Calculated properties

With HSE06, on the structure from r2SCAN, of the electrons alone, at long wavelengths, we obtain for γ-tantalum oxynitride an optical birefringence from the HSE06 hybrid functional of 0.212 and an index of refraction calculated with HSE06 of 2.478. Calculations on Hf₃As₂ [Pnma, #62] with r2SCAN, from the optical spectrum yield a free-carrier plasma energy of 2.29 eV. With DFT-PBEsol, we obtain for the (210) surface of Zr5AlSn2 [I4/mcm] an electron work function of 4.0 eV. Calculations on Mg₂HgS₃ [Fdd2, #43] with DD-r2SCANH with spin-orbit coupling yield a minimum direct energy gap less the fundamental gap with the dielectric-dependent hybrid DD-r²SCANH of 0.00 eV. With PBEsol, with HSE06's band energies, we obtain for NaSrP [P-62m, #189] an electron weighted mobility μw (mobility × DOS mass^(3/2)) of 21 cm² V⁻¹ s⁻¹, an electron mobility μn parallel to c (tetragonal, trigonal or hexagonal symmetry) of 260 cm² V⁻¹ s⁻¹ and a valley factor (electrons) of 0.90. With DFT-r2SCAN, we obtain for lutetium oxysulfide [P-3m1, #164] a magnetic moment of 0.0 Bohr magnetons per atom. With full matrix elements in PBEsol, on HSE06's bands, we obtain for Sc₂SeS₂ [Immm, #71] (carriers: holes) a hole mobility calculated with full matrix elements of 120 cm² V⁻¹ s⁻¹. Calculations on the (221) surface of Ta4BeAl [P4/mcc] with DFT-r2SCAN yield an electron work function of 4.2 eV. With DFT-r2SCAN, we obtain for K₂PdAs₂ [Cmcm, #63] a volumetric mass density of 3.94 g/cm3, an E_hull (compound itself excluded from the hull) of -75 meV per atom and a cohesive energy (E_coh) of 2.94 eV atom⁻¹. With DFT-PBEsol, we obtain for BaAg₃Al₅ [Cmcm, #63] a volumetric mass density of 5.36 g/cm3, an E_hull (compound itself excluded from the hull) of 12 meV per atom and a DOS at EF of 0.34 per eV per atom. With r2SCAN+rVV10, we obtain for sodium dihydrogen phosphide [C2/c, #15] a magnetic moment of 0.0 Bohr magnetons per atom. With DFT-r2SCAN, we obtain for the (123) surface of scheelite-type AgTcO4 [I41/a] a specific surface energy of 0.3 J/m². With DFT-r2SCAN, we obtain for CrB-type strontium monogermanide a volume of 29 Å3/atom. Experimentally, it has a volume of 28.46 Å³/atom (diffraction). Calculations on Lu₂WO₆ [P2/c, #13] with DFT-r2SCAN yield a computed smallest direct band-gap energy Eg,dir of 3.55 eV. Calculations on ordered AlSb₀.₇₅As₀.₂₅ [I-42m, #121] with G0W0 from r2SCAN (with r2SCAN's spin-orbit coupling added) yield a computed smallest direct gap from G0W0 with spin-orbit coupling of 1.75 eV and a computed Eg,dir − Eg (G0W0+SOC) of 0.04 eV. Calculations on molybdenum dibromide dioxide [Cc, #9] with r2SCAN+D4 yield a rigidity modulus of 13 GPa and a Young's modulus E of 34 GPa. With Boltzmann equation in r2SCAN, we obtain for Y3PtO [Cmcm] a coherence fraction κC/(κP + κC) at room temperature from r2SCAN BTE calculations of 14.17 % and an average relative linewidth ⟨Γ/ω⟩ at room temperature from the r2SCAN phonon Boltzmann equation of 4.98 %. Calculations on Er₂PtAu [Pmc2₁, #26] with DFT-r2SCAN yield a rigidity modulus of 34 GPa and a Young's modulus E of 92 GPa. Calculations on ErFe₂Al [Pmma, #51] with r2SCAN+DMFT at 600 K with a fixed double counting yield a relative change in ρ at one-tenth of the assumed scattering rate of 20 %, a thermoelectric power factor S²σ of the paramagnetic phase at 600 K from DMFT of 0.4 μW/(cm K²) and an electronic contribution to the thermal conductivity of the paramagnetic phase at 600 K (DMFT) of 11.7 W/(m K). With derived from AMSET without the carriers' screening of phonons (r2SCAN's bands fitted to HSE06's, with spin-orbit coupling), and from the phonons' Boltzmann equation (r2SCAN+rVV10), we obtain for MgCdSe2 [P-4m2] a maximum n-type thermoelectric figure of merit at 600 K (κL scaled from 300 K) of 0.066. With DFT-r2SCAN, we obtain for Ba₂AgGa₇ [P-4m2, #115] a volume of 23 Å3/atom. Calculations on cerium zirconate [Fd-3m, #227] with DFT-r2SCAN yield a ΔHf of -3.8 eV atom⁻¹. With Boltzmann equation in PET-MAD, on a structure that the potential relaxed and DFT didn't, we obtain for Zn₃MoN₄ [Pmn2₁, #31] (temperature: 300, grain: 50) a mean phonon thermal conductivity κph at room temperature and 50 nm grain size from the Boltzmann transport equation with a machine-learned interatomic potential of 10.27 W/(m K). Calculations on a (110) slab of CsZnGaF₆ [Imma, #74] with DFT-r2SCAN yield a specific surface energy of 0.6 J/m². With DFT-HSE06, we obtain for SrGa₂P₂ [R-3m, #166] a computed energy band gap of 0.6 eV. With r2SCAN, for the best-conducting or the mean polarisation, we obtain for Zr₃S [Cmcm, #63] (remark: above a zero of ε1 at 0.38 eV that is too damped to count) a ħω_p of the lowest plasmon (most conductive polarisation or polarisation average) of 7.79 eV. Calculations on Ca4Fe9O17 [C2] with r2SCAN+rVV10 yield a ΔHf of -2.1 eV atom⁻¹. Calculations on NiMnP₂O₇ [C2, #5] with r2SCAN+U yield a frequency of the lowest Γ-point optical mode of 84 cm⁻¹. Calculations on sarcopside iron(II) phosphate with Boltzmann equation in r2SCAN+U yield a wave-like tunneling fraction of the lattice thermal conductivity at room temperature from the Boltzmann transport equation with r2SCAN+U of 8.86 % and a mean phonon Γ/ω (r2SCAN+U, 300 K) of 2.3 %. With r2SCAN+U, we obtain for Mg₃NiO₄ [Pm-3m, #221] a volume of 9 Å3/atom. With DFT-r2SCAN, we obtain for a (10-12) slab of LuCuTe₂ [P3m1, #156] a specific surface energy of 0.3 J/m². Calculations on PrPtIn [P-62m] with r2SCAN, with independent particles yield an extinction coefficient κ of the film at a wavelength of 365 nm of 2.75 and a film RI at 365 nm of 2.59.